Mn$_3$Al$_4$ (Immm); r2SCAN meta-GGA (remark: the magnetic order is undecided); largest local moment: 3.39 Bohr magnetons; saturation magnetization: 0.00 T; Fermi-level spin polarization magnitude: 0.00 %
Hg$_2$CdZnS$_4$ (I$\bar{4}$2m), O interstitial defect (O$_{i}$); the study of a defect in DD-RSH-CAM (with r²SCAN's lattice and size correction); DD-RSH-CAM donor transition level below the conduction band minimum: 1.12 eV; DD-RSH-CAM energy separation between the deepest defect level and the nearer of the VBM and CBM: 0.62 eV
chalcopyrite ZnGeP2 (I-42d); r2SCAN meta-GGA; atomic volume: 19.9 Å³ per atom [experiment: volume = 20.05 Å³/atom (diffraction)]
SrLa$_3$Pt$_8$ (R3m); r2SCAN meta-GGA; magnetization M: 0.00 Bohr magnetons per atom
LuPt$_2$Si (Pnma); r2SCAN meta-GGA; magnetization M: 0.00 Bohr magnetons per atom
(0001)-oriented Pt$_2$S$_3$ surface (R$\bar{3}$m); RPBE (remark: on (0001), next to S); activation barrier E$_a$ for dissociating gaseous CO$_2$ on the surface, calculated with the RPBE functional: 4.024 eV; DFT-RPBE transition state energy for dissociative chemisorption of CO$_2$: 4.02 eV
Pb$_{16}$Ti$_{15}$WO$_{48}$ (I4mm); r2SCAN meta-GGA; crystal density: 7.95 g/cm3; decomposition energy ΔE$_d$ (compound minus competing phases): 20 meV atom⁻¹; E$_{coh}$ per atom: 5.73 eV atom⁻¹; DOS(E$_F$): 0.07 per eV per atom
(11$\bar{2}$0)-oriented hexagonal C40 TiSi$_2$ surface; r2SCAN meta-GGA; work function φ: 3.80 eV [experiment: TiSi2 (Fddd): work function = 4 eV (approximate mid-value of reported values)]
Mg$_3$MoN$_4$ (Pmn2$_1$); HSE06 hybrid DFT; E$_{form}$: -0.84 eV atom⁻¹
Zr$_4$CuN$_2$ (Cmcm); r2SCAN meta-GGA; calculated energy gap: 0.00 eV
HoFe2Ge2 (#139), (103) slab; r2SCAN meta-GGA (remark: on (103), nearest to Ge and Ho); kinetic barrier to dissociation of surface-bound H$_2$O with the r2SCAN meta-GGA: 0.72 eV; r2SCAN energy of H$_2$O fragments coadsorbed on neighboring sites: -0.76 eV; transition-state (TS) energy for H$_2$O splitting at the r2SCAN level: -0.141 eV
TlTaO$_4$ (P2/c); r2SCAN meta-GGA; incompressibility: 156 GPa